We ran PET-MAD-S 1.6 (machine-learned potential) on Sc3BN4 (I4/mmm, no. 139) and found that its elastic constant C44 is 134.7 GPa, its Hill-averaged Poisson ratio is 0.232, its longitudinal sound velocity vl (polycrystalline) is 9.466 km/s, its S-wave velocity of the polycrystalline material is 5.595 km/s and its elastic Debye temperature θD is 842.7 K.
When fluorite-type Ga2Pt (Fm-3m, no. 225) is calculated with LDA, the atomic volume is 17 Å³ per atom. As measured, it has a volume of 17.21 Å³/atom (diffraction).